mBJ predicts that 27R-SiC in R3m has a calculated band gap of 2.97 eV. When SiC (hexagonal, c = 1.5117 nm, P63mc) is measured, the band gap is 2.86 eV (300 K).

PET-OMat-S (machine-learned potential) gives YScInN3 in No. 8 a lowest q = 0 optical phonon frequency ν_opt (minus sign if imaginary) of 92.66 cm⁻¹.

GGA-PBE gives Sc3BTl in No. 221 (remark: doubtful: differences from other cells or methods may come from unequal k-meshes, smearings or other settings) a bulk elastic modulus of 77 GPa.

r²SCAN predicts that Cu2PbGeS4 in No. 82 (remark: without LO-TO splitting) has a highest phonon wavenumber at q = 0 (without LO–TO splitting) of 343 cm⁻¹.

GGA-PBE predicts that ScTaO4 in No. 65 (under biaxial strain of -2.4% in the (001) plane) (remark: without LO-TO splitting) has a highest phonon wavenumber at q = 0 (without LO–TO splitting) of 837 cm⁻¹.

GGA-PBEsol predicts that PbZrO3 in No. 99 has a calculated band gap of 2.12 eV.

GGA-PBEsol predicts that SrTiI2 in No. 164 has a calculated density of 5.870 g/cm³, a mean nearest-neighbour (NN) spacing of 2.975 Å, a lattice parameter a of 3.812 Å, a c-axis lattice parameter of 8.750 Å and a mean distance d_avg of the 6 nearest atoms from the Ti site of 2.834 Å.

MACE-MPA-0 (machine-learned potential) gives fcc Al (under biaxial strain of +2% in the (001) plane) a volume per atom of 16.7 Å³/atom. In experiments on unstrained Al (Fm-3m), the volume is 16.60 Å³/atom (diffraction).

CHGNet 0.3.0 (machine-learned potential) gives WTiO4 in No. 113 (remark: doubtful: it relaxed to a cell whose proportions differ from the given one's by over 8%) a lowest q = 0 optical phonon frequency ν_opt (minus sign if imaginary) of -249.6 cm⁻¹.

GW (G0W0 from PBE) predicts that HfGeO4 in No. 115 has a calculated smallest direct gap of 1.915 eV.

LDA predicts that Mg3Y2As4 in No. 215 (under biaxial strain of +1.5% in the (001) plane) has a conduction-band effective mass of 0.40 m0.

PET-OMat-S (machine-learned potential) gives IrCu3 in No. 65 (remark: without LO-TO splitting) a highest phonon wavenumber at q = 0 (without LO–TO splitting) of 244 cm⁻¹.

GGA-PBEsol gives FeMoPBi in No. 156 a lattice parameter a of 3.305 Å, a c-axis lattice parameter of 6.843 Å, a calculated density of 10.05 g/cm³, a mean nearest-neighbour (NN) spacing of 2.418 Å, a minimum first-shell distance around Mo of 2.429 Å and a maximum first-shell Mo–neighbour separation r_max of 2.900 Å.

GGA-PBEsol gives HfSnO4 in No. 26 (using the HfTiO4 cell parameters) (remark: doubtful) a hole effective mass (harmonic mean over directions) of 5.359 m0.

GGA-PBEsol predicts that LiLaMo2O8 in No. 82 (at 4 gigapascals) (remark: doubtful) has a hole effective mass (harmonic mean over directions) of 1.974 m0.

HSE06@PBE gives quartz (SiO2) in No. 154 (at 10 gigapascals) a calculated smallest direct gap of 8.308 eV. Measurements on SiO2 (P42/mnm) at ambient pressure find an optical gap of 8.75 eV (single crystal, 290 K, optical absorption threshold).

LDA gives Ga2PBr in No. 160 a conduction-band effective mass of 0.36 m0.

PET-MAD-S 1.6 (machine-learned potential) predicts that HfTi2C3 in No. 12 ([100] axis strained uniaxially by -2%) has a volume per atom of 10.9 Å³/atom.

LDA predicts that BiPb in No. 166 has a volume per atom of 32.2 Å³/atom.

GGA-PBEsol gives a 2D form of GeSe2 (+1.6% in-plane biaxial strain) a lowest q = 0 optical phonon frequency ν_opt (minus sign if imaginary) of 95.17 cm⁻¹.

GFN1-xTB (tight binding) predicts that Ag2ClI in P4mm (remark: doubtful: it relaxed to a cell whose proportions differ from the given one's by over 8%) has a volume per atom of 26.0 Å³/atom.

GGA-PBEsol gives W2MoV3Si3 in No. 107 an E_f of -0.25 eV per atom.

PBE+D3(BJ) gives 3R-MoS2 in R3m (+1.5% biaxial strain in the (0001) plane) a volume per atom of 17.5 Å³/atom. In the lab, unstrained MoS2 (R3m) shows a volume of 17.61 Å³/atom (diffraction).

PET-OMat-S (machine-learned potential) gives Sn6C5 in No. 12 (sheared by +6.75% between the [010] and [001] axes) a total energy per atom referenced to zero strain of 14.37 meV per atom and a shear stress σ_s of 4.356 GPa.

r²SCAN predicts that C54-TiSi2 has a lattice parameter a of 4.779 Å, a b lattice parameter of 8.223 Å, a c-axis lattice parameter of 8.535 Å, a calculated density of 4.121 g/cm³ and a mean nearest-neighbour (NN) spacing of 2.530 Å. When it is measured, a = 4.8, b = 8.27, c = 8.55 Å (quoted from Rosenkranz and Frommeyer, on the paper's own axes) and the density is 4.043 g/cm³.

GGA-PBEsol predicts that Pd2CuSn in No. 11 has an E_f of -0.40 eV per atom.

GGA-PBEsol gives In2GaAl3N6 in No. 8 a conduction-band effective mass of 0.20 m0.

GGA-PBE gives TiPtSi in No. 62 (under biaxial strain of +1.6% in the (001) plane) a total energy per atom referenced to zero strain of 7.637 meV per atom and a direction-averaged in-plane stress σ_ip (positive for tension) of 4.966 GPa.

GGA-PBEsol gives RuCo2NiSi8 in P4/mmm (remark: doubtful: it includes the strain energy of another functional's geometry) an E_f of -0.50 eV per atom.

r²SCAN predicts that ZrNbNi2 in Pm has a near-Fermi-level density of states (DOS, window half-width ≈ 0.2 eV) of 0.996 states/eV per atom and a mean carrier speed at the Fermi energy of 1.977 10⁵ m/s.

r²SCAN predicts that delafossite CuAlO2 in No. 166 has a volume per atom of 9.9 Å³/atom. Experiment gives CuAlO2 (R-3m) a volume of 10.04 Å³/atom (diffraction).

GGA-PBEsol predicts that InGaAl4N6 in No. 8 has a calculated band gap of 2.42 eV.